{"compound": "Ta(110) with one in four surface atoms substituted by W", "method": "RPBE", "remark": "the added element's arrangement is assumed", "workfunction [eV]": 4.59}
{"compound": "cubic titanium mononitride (TiN)", "space_group": "Fm-3m", "system": "(201) surface, non-reconstructed, misoriented from the (100) plane", "method": "PBEsol", "remark": "not checked against measurements", "workfunction [eV]": 3.03, "experiment": "TiN (Fm-3m): work function 4.7 eV"}
{"compound": "cubic nickel monoaluminide (NiAl)", "space_group": "Pm-3m", "system": "(430) surface, unreconstructed stepped surface with (110) terraces, edge termination ranked second in stability by PBEsol at midpoint chemical potentials, minimum coordination number 8 (on Ni), Al-deficient by 0.5 atoms per period vs. bulk and terraces", "method": "r2SCAN+rVV10 on rescaled PBEsol geometries", "remark": "not checked against measurements", "workfunction [eV]": 4.78, "experiment": "NiAl (Pm-3m): work function 4.8 eV (single crystal, (110) face)"}
{"compound": "orthorhombic dinickel silicide (Ni2Si)", "space_group": "Pnma", "system": "(110) surface, outer planes as cut: Ni/Ni/Ni/Si at depths of 0.0/0.2/0.6/0.8 Å, axes: 5.0 × 3.7 × 7.0 Å", "method": "optB88-vdW//rev-vdW-DF2", "remark": "not checked against measurements", "workfunction [eV]": 4.86, "experiment": "Ni2Si (Pnma): work function 4.79 eV (polycrystal)"}
{"compound": "Pd2Si", "space_group": "P-62m", "system": "(10-10) surface, outer planes as cut: Pd2Si/Pd/Si/Pd at depths of 0.0/1.5/1.9/2.2 Å", "method": "r2SCAN+rVV10//rev-vdW-DF2", "remark": "not checked against measurements", "workfunction [eV]": 4.70, "experiment": "Pd2Si (P-62m): work function 5.1 eV"}
{"compound": "tetragonal copper dialuminide (CuAl2)", "space_group": "I4/mcm", "system": "(310) surface, outer planes as cut: Al/Al/Cu2/Al at depths of 0.0/0.1/0.4/0.6 Å, axes: 6.0 × 6.0 × 4.9 Å", "method": "optB88-vdW//rev-vdW-DF2", "remark": "not checked against measurements", "workfunction [eV]": 4.59}
{"compound": "cubic aluminum (Al)", "space_group": "Fm-3m", "system": "(111) surface, without surface reconstruction", "method": "RPBE on rescaled PBEsol geometries", "remark": "not checked against measurements", "workfunction [eV]": 3.98, "experiment": "work function 4.3 eV (single crystal, (111) face)"}
{"compound": "graphene", "method": "r2SCAN+rVV10", "workfunction [eV]": 4.27}
{"compound": "tetragonal diplatinum silicide (Pt2Si)", "space_group": "I4/mmm", "system": "(211) surface, outer planes as cut: Pt/Pt/Si/Pt at depths of 0.0/0.8/1.3/1.7 Å, axes: 4.0 × 4.0 × 6.0 Å", "method": "RPBE//rev-vdW-DF2", "remark": "not checked against measurements", "workfunction [eV]": 5.10, "experiment": "Pt2Si (I4/mmm): work function 5.6 eV"}
{"compound": "orthorhombic iridium monosilicide (IrSi)", "space_group": "Pnma", "system": "(111) surface, outer planes as cut: Ir/Si2/Ir/Si at depths of 0.0/0.1/0.2/0.5 Å, axes: 5.6 × 3.3 × 6.3 Å", "method": "r2SCAN+rVV10//rev-vdW-DF2", "remark": "not checked against measurements", "workfunction [eV]": 4.97, "experiment": "IrSi (Pnma): work function 5.08 eV (photoemission in UHV)"}
{"compound": "orthorhombic titanium monosilicide (TiSi)", "space_group": "Pnma", "system": "(110) surface, outer planes as cut: Si/Si/Ti/Ti at depths of 0.0/0.3/0.7/1.2 Å, axes: 6.5 × 3.6 × 5.0 Å", "method": "optB88-vdW//rev-vdW-DF2", "remark": "not checked against measurements", "workfunction [eV]": 5.14}
{"compound": "orthorhombic rhodium silicide (RhSi)", "space_group": "Pnma", "system": "(102) surface, outer planes as cut: Rh/Si/RhSi/Si at depths of 0.0/0.1/0.5/0.8 Å, axes: 5.6 × 3.1 × 6.4 Å", "method": "r2SCAN+rVV10//rev-vdW-DF2", "remark": "not checked against measurements", "workfunction [eV]": 4.90}
{"compound": "NiSi", "space_group": "Pnma", "system": "(110) surface, outer planes as cut: Si/Si/Ni2/Si at depths of 0.0/0.4/0.9/1.4 Å, axes: 5.2 × 3.4 × 5.6 Å", "method": "optB88-vdW//rev-vdW-DF2", "remark": "not checked against measurements", "workfunction [eV]": 4.76, "experiment": "NiSi (Pnma): work function 4.82 eV"}
{"compound": "orthorhombic Rh2Si", "space_group": "Pnma", "system": "(111) surface, outer planes as cut: Si/Rh/Rh/Rh at depths of 0.0/0.6/0.8/1.0 Å, axes: 5.5 × 3.9 × 7.4 Å", "method": "r2SCAN+rVV10//rev-vdW-DF2", "remark": "not checked against measurements", "workfunction [eV]": 4.84}
{"compound": "Rh(111) with one in four surface atoms substituted by Ag", "method": "RPBE", "remark": "the added element's arrangement is assumed", "workfunction [eV]": 4.83}
{"compound": "Ru(0001) with 0.25 ML of adsorbed O", "method": "r2SCAN+rVV10", "remark": "the slab's magnetism may be an artefact; the added element's arrangement is assumed", "workfunction [eV]": 5.30}
{"compound": "Cu(111) with one in four surface atoms substituted by Sb", "method": "PBEsol", "remark": "the added element's arrangement is assumed", "workfunction [eV]": 4.39}
{"compound": "Co(0001) surface with a monolayer of hydrogen adsorbed at fcc hollow sites", "method": "PBEsol on r2SCAN+rVV10 geometries", "workfunction [eV]": 4.92}
{"compound": "Al3Ta", "space_group": "I4/mmm", "system": "(101) surface, outer planes as cut: Al/Al/Ta/Al at depths of 0.0/0.9/1.8/2.6 Å, axes: 3.8 × 3.8 × 8.6 Å", "method": "rev-vdW-DF2", "remark": "not checked against measurements", "workfunction [eV]": 3.98, "experiment": "Al3Ta (phase not stated): work function 3 eV (1500 K, approximate)"}
{"compound": "CoSi2", "system": "(111) surface, fluorite structure, unreconstructed, terrace ending in a whole Si-Co-Si layer", "method": "RPBE on rescaled PBEsol geometries", "remark": "not checked against measurements", "workfunction [eV]": 4.99}
{"compound": "tetragonal niobium trialuminide (NbAl3)", "space_group": "I4/mmm", "system": "(211) surface, outer planes as cut: Al/Nb/Al/Al at depths of 0.0/0.4/0.8/1.3 Å, axes: 3.8 × 3.8 × 8.6 Å", "method": "r2SCAN+rVV10//rev-vdW-DF2", "remark": "not checked against measurements", "workfunction [eV]": 4.01}
{"compound": "RuAl", "space_group": "Pm-3m", "system": "(401) surface, unreconstructed, vicinal to Al-ended (100), second lowest-energy edge termination in PBEsol at midway chemical potentials, whose least coordinated atom is Al with 8 neighbours, with 0.5 fewer Al atoms per period than the crystal and its terraces would have", "method": "RPBE on rescaled PBEsol geometries", "remark": "not checked against measurements", "workfunction [eV]": 3.72}
{"compound": "monoclinic CuAl", "space_group": "C2/m", "system": "(100) surface, outer planes as cut: Al/Cu/AlCu/Cu at depths of 0.0/0.1/1.2/2.3 Å, axes: 12.1 × 4.1 × 6.9 Å", "method": "optB88-vdW//rev-vdW-DF2", "remark": "not checked against measurements", "workfunction [eV]": 4.31}
{"compound": "cubic iridium (Ir)", "space_group": "Fm-3m", "system": "crystal surface cut parallel to the (5 -1 1) plane, non-reconstructed, misoriented from the (100) plane", "method": "LDA on rescaled PBEsol geometries", "remark": "not checked against measurements", "workfunction [eV]": 5.69}
{"compound": "Mo(110) with one in four surface atoms substituted by Pb", "method": "PBEsol", "remark": "the added element's arrangement is assumed", "workfunction [eV]": 4.31}
{"compound": "hexagonal tantalum disilicide (TaSi2)", "space_group": "P6422", "system": "(10-11) surface, outer planes as cut: TaSi/Ta/TaSi/Si at depths of 0.0/0.6/1.2/1.7 Å", "method": "r2SCAN+rVV10//rev-vdW-DF2", "remark": "not checked against measurements", "workfunction [eV]": 4.21, "experiment": "TaSi2 (P6222): work function 4.71 eV (298 K)"}
{"compound": "nickel disilicide (NiSi2)", "system": "(112) surface, fluorite structure, unreconstructed, terrace ending in a whole Si-Ni-Si layer, vicinal to (111), lowest-energy edge termination in PBEsol at midway chemical potentials, whose least coordinated atom is Si with 5 neighbours, stoichiometric", "method": "RPBE on rescaled PBEsol geometries", "remark": "not checked against measurements", "workfunction [eV]": 4.69}
{"compound": "trigonal Ni2Al3", "space_group": "P-3m1", "system": "(01-11) surface, outer planes as cut: Al/Ni/Al/Al at depths of 0.0/0.5/0.9/1.9 Å, axes: 4.0 × 4.0 × 4.9 Å", "method": "r2SCAN+rVV10//rev-vdW-DF2", "remark": "not checked against measurements", "workfunction [eV]": 4.61}
{"compound": "WSi2", "system": "(2 1 -1) surface, C11b structure, unreconstructed, vicinal to (110), second lowest-energy edge termination in PBEsol at midway chemical potentials, whose least coordinated atom is Si with 5 neighbours, with 1 more Si atom per period than the crystal and its terraces would have", "method": "r2SCAN+rVV10 on rescaled PBEsol geometries", "remark": "not checked against measurements", "workfunction [eV]": 5.18}